Computed values

Calculations on cubic zirconium dioxide with DFT (PBEsol) yield a computed min. direct gap of 3.771 eV. As measured, ZrO2 (monoclinic, P21/c) has a smallest direct gap of 5.3 eV (electron energy loss spectroscopy). Calculations on Cd2SeTe in P3m1, #156 with revTPSS yield a computed min. direct gap of 0.455 eV. With DFT (LDA), we obtain for In2AlP2As in Cm, #8 (-1% strain applied along the [010] axis) a computed min. direct gap of 0.963 eV. Calculations on BaAg2SnS4 in I222, #23 (biaxial ε∥ = -0.5%, (001) plane) with PBE0@PBE yield a computed min. direct gap of 2.726 eV.